formula & space group & system & method & remark & result & observed \\
\hline
BiScS2I2 & P21/m & - & r²SCAN+D4 & - & cell volume per atom 33.1 Å³/atom & - \\
β-Cu2O7P2 & - & compare: mixture & RPBE & - & V0 (RPBE) 12.67 Å³/atom; ΔEf (RPBE) -1.431 eV per atom; maximum atomic moment m_max at the RPBE level 0.60 μ_B & volume 10.91 Å³/atom (diffraction) \\
GePbSeTe & R3m, #160 & - & DFT-PBE & - & calculated VBM–CBM gap 0.66 eV & - \\
Ga2SmZn2 & I4/mmm, #139 & - & PBEsol with Hubbard-I f levels & - & calculated electronic gap Eg in the Hubbard-I treatment, where it is closed or a 4f state defines it 0.0 eV & - \\
PdCuBe2 & P4/mmm & - & DFT-r2SCAN & - & E_form -0.32 eV per atom & - \\
Br2CCu2O3 & Fmm2, #42 & - & a learned potential, on a structure that the potential relaxed and DFT didn't & - & volume of the MLFF-optimized structure without DFT optimization 16.61 Å³/atom; energy of formation ΔEf from a machine-learned interatomic potential at the geometry optimized with that potential rather than DFT -0.837 eV per atom; MLIP energy above competing phases (MLIP-relaxed structure, no DFT relaxation) 73 meV/atom & - \\
Gd4ScN5 & R-3m & - & DFT-r2SCAN & the magnetic order is undecided & magnetic moment per atom 2.80 μ_B/atom & - \\
Li6NbPS8 & F-43m, #216 & - & G₀W₀@r²SCAN, before the exciton & - & calculated Eg (G0W0, no excitonic correction) 5.40 eV & - \\
La3Rh2Si3 & Cmcm, #63 & spin polarisation off & DFT-r2SCAN & - & calculated VBM–CBM gap 0.00 eV & - \\
CuNiO4Sr2 & I4/mmm, #139 & - & r²SCAN+U & - & E_form -1.97 eV per atom & - \\
Cs2Se4Si & C2/m, #12 & - & DFT-r2SCAN & - & E_form -1.04 eV per atom & - \\
CoNa4O3 & Cc, #9 & - & a test of r²SCAN's magnetic order (no splitting calculated) & - & HSE06 mean altermagnetic band splitting 0.000 eV & - \\
AlNaO4Sn & P-6, #174 & - & DFT-r2SCAN & - & cell volume per atom 10.5 Å³/atom & - \\
MoSi6Ti2 & C222, #21 & compare: mixture & LDA against the same mixture & - & LDA energy relative to the mixture of competing phases 0.0 meV/atom & - \\
KMnO4 & I41/a & - & r²SCAN+rVV10 & - & magnetic moment per atom 0.00 μ_B/atom & - \\
Ga2GdPtZn2 & Cmcm, #63 & - & r²SCAN+rVV10 & - & largest atom-resolved magnetic moment 7.09 μ_B; saturation magnetisation μ_0M_s 0.00 T; absolute spin polarisation at the Fermi level 0.0 %; min(E_non-FM) − EFM -9.9 meV per magnetic atom & - \\
HKO4S & P21/m, #11 & - & r²SCAN+rVV10 & - & calculated VBM–CBM gap 6.23 eV & - \\
Cs2Se & P63/mmc, #194 & - & rev-vdW-DF2 & - & E_form -1.12 eV per atom & - \\
Fe3Mo2O18V3 & P21/m, #11 & - & DFT-r2SCAN & the magnetic order is undecided & largest atom-resolved magnetic moment 3.87 μ_B; saturation magnetisation μ_0M_s 0.00 T; min(E_non-FM) − EFM -11 meV per magnetic atom & - \\
KSc(C2O4)2·2H2O & P6222 & - & r²SCAN+rVV10 & - & magnetic moment per atom 0.00 μ_B/atom & - \\
CrF6K3 & R-3, #148 & - & r²SCAN+U & - & calculated VBM–CBM gap 4.28 eV & - \\
LiNbO2 & P63/mmc & - & DD-r²SCANH with spin-orbit coupling & - & bandgap difference (lowest direct − fundamental, DD-r2SCANH) 0.00 eV & - \\
AsBaCaF & P4/nmm, #129 & - & DFT-r2SCAN & - & magnetic moment per atom 0.00 μ_B/atom & - \\
CoPdO4 & Fdd2 & - & DFT-r2SCAN & - & E_form -0.74 eV per atom & - \\
CuGdI5K & C2/c, #15 & - & DFT-r2SCAN & - & E_form -1.25 eV per atom & - \\
Gd2IRe2 & P63/mmc, #194 & - & r²SCAN+rVV10 & - & bulk elastic modulus 72 GPa & - \\
Cl6FeK3Na & P21/m, #11 & - & r²SCAN+U+rVV10 & - & calculated smallest direct band-gap energy Eg,dir 3.31 eV & - \\
MgCoGa2 & P21/c & - & DFT-PBE & - & E_form -0.27 eV per atom & - \\
Ag2PdCl6 & C2/m & - & DFT-r2SCAN & - & calculated density 4.10 g/cm3; cohesive energy per atom 2.57 eV per atom & - \\
AlCrLi2O4 & C2/m, #12 & - & PBEsol+U+V & - & PBEsol+U+V d-orbital weight at the VBM 18 %; mean linear-response U 6.13 eV; mean linear-response V (metal–ligand) 0.84 eV & - \\
Na2LiPO4 & Pc & - & r²SCAN's bands and phonons, by Fröhlich's formula & - & Fröhlich α (electron or hole, whichever is larger) with r2SCAN phonons 11.2 & - \\
AlLiO2 & Pna21, #33 & - & the RPA on formation and cohesion (on PBEsol's orbitals) & - & ACFDT-RPA formation energy -2.98 eV per atom; E_coh (RPA) 5.35 eV per atom & AlLiO2 (P41212): formation enthalpy -1190 kJ/mol (298 K, Kubaschewski's thermochemical tables) \\